Crystal  Symmetry  Theory  Remark  Highest optical phonon frequency at Γ [cm-1]  observed
Na$_3$P$_3$O$_6$N$_3$H$_3$·H$_2$O  C2  r²SCAN  without LO-TO splitting  3422  -
Pd$_{20}$Te$_7$  R$\bar{3}$  r²SCAN  without LO-TO splitting  184  -
Na$_2$Ca$_3$Br$_8$  C2/m  r2SCAN+rVV10  without LO-TO splitting  240  -
LiAlSi  F$\bar{4}$3m  r²SCAN  without LO-TO splitting  376  -
K$_4$I$_2$O$_9$  P6$_3$/mmc  r²SCAN  has imaginary modes; without LO-TO splitting  823  -
Nb$_2$Co$_2$GaSb  I$\bar{4}$2d  r²SCAN  without LO-TO splitting  296  -
CaPtIn  Pnma  r²SCAN  without LO-TO splitting  199  -
SiSe$_2$  P2$_1$/c  r2SCAN+rVV10  without LO-TO splitting  481  SiSe2 (bulk chain structure of edge-sharing tetrahedra, Ibam): highest zone-centre phonon 515 cm⁻¹ (Raman)
KPrTe2  R-3m  r2SCAN+rVV10  without LO-TO splitting  151  -
Ru$_{2}$NdP$_{2}$  I4/mmm  r²SCAN  has imaginary modes; without LO-TO splitting  384  -
Ag$_3$Cu$_2$F$_7$  I4/mmm  r²SCAN  has imaginary modes; without LO-TO splitting  507  -
KPO$_2$F$_2$  Pnma  r²SCAN  without LO-TO splitting  1323  highest zone-centre phonon 1340 cm⁻¹ (infrared spectrum)
La$_3$SbO$_7$  Cmcm  r²SCAN  without LO-TO splitting  724  -
Cs$_2$CO$_3$  P2$_1$/c  r²SCAN  without LO-TO splitting  1424  -
PbLuCuSe3  Cmcm  r²SCAN  without LO-TO splitting  185  -
CuAl$_2$AsSe$_2$  I$\bar{4}$m2  r²SCAN  without LO-TO splitting  406  -
Sr$_2$HfZrO$_6$  Fm$\bar{3}$m  r²SCAN  has imaginary modes; without LO-TO splitting  867  -
Zr$_3$ON  R$\bar{3}$  r²SCAN  without LO-TO splitting  517  -
Hg$_3$SiS$_2$F$_6$  P$\bar{3}$m1  r2SCAN+rVV10  has imaginary modes; without LO-TO splitting  709  -
PdF2-type CoF$_2$  -  r2SCAN+U  without LO-TO splitting  450  -
YFeGe$_2$O$_7$  C2/m  r2SCAN+U  without LO-TO splitting  873  -
CaAg$_2$Ge$_2$  I4/mmm  r²SCAN  without LO-TO splitting  260  -
BaTi(AsO$_4$)$_2$  C2/m  r²SCAN  without LO-TO splitting  946  -
winstanleyite (TiTe$_3$O$_8$)  -  r²SCAN  without LO-TO splitting  862  -
Ag$_3$PtF$_7$  Cm  r²SCAN  without LO-TO splitting  572  -
KOsF$_6$  R$\bar{3}$  r²SCAN  without LO-TO splitting  679  -
Ga2SiSe  I-42d  r²SCAN  without LO-TO splitting  411  -
Na$_3$AlAs$_2$  Ibam  r²SCAN  without LO-TO splitting  359  -
MnPSe$_4$  C2/m  r2SCAN+rVV10  without LO-TO splitting  374  -
BaSm$_2$NiO$_5$  Immm  r2SCAN+U  without LO-TO splitting  727  -
NaInW2O8  P2/c  r²SCAN  without LO-TO splitting  991  -
IrAl3  P63/mmc  r²SCAN  without LO-TO splitting  425  -